Calculated properties

formula, space group, case, functional, remark, result, experiment
MoWS2Se2, "Cm, No. 8", -1.5% biaxial strain parallel to (100), r2SCAN+D3(BJ), doubtful, average electron effective mass 0.58 m0, -
Ba2ZrTiO6, P4/mmm, started as Pmm2, DFT (r2SCAN), -, density 6.130 g/cc; average nearest-neighbor distance 2.187 Å; lattice parameter along the a axis 5.784 Å; unit-cell edge length c 4.127 Å; shortest Ti nearest-neighbor distance 1.980 Å, -
HZO, "P-4m2, No. 115", under 12 GPa, DFT (PBEsol), -, relative volume change -5.207 %, -
CrLaGe3, "P63/mmc, No. 194", "+3% [11-20] uniaxial strain, lateral dimensions fixed", vdW-DF-cx, -, magnetization M 0.27 Bohr magnetons per atom, "unstrained CrLaGe3 (hexagonal, P63/mmc): saturation moment per atom 0.25 μB"
MoW3Se12, "P4/mmm, No. 123", -, PET-MAD-S 1.6 (machine-learned potential), -, isotropic shear modulus μ (Hill approximation) 23.92 GPa; polycrystalline Young's modulus (Hill) 65.08 GPa; c11 175.8 GPa; c12 29.50 GPa; c13 28.75 GPa; c33 174.4 GPa, -
CsKSiF6, F-43m, -, PET-OMAD-S (machine-learned potential), -, atomic volume 17.5 A^3/atom, -
ZnSnSe2, "P4/mmm, No. 123", -, DFT (LDA), without LO-TO splitting, top zone-centre optical mode 133 cm^-1, -
Pt, Fm-3m, -, revPBE, -, atomic volume 15.8 A^3/atom, volume 15.08 Å³/atom (diffraction)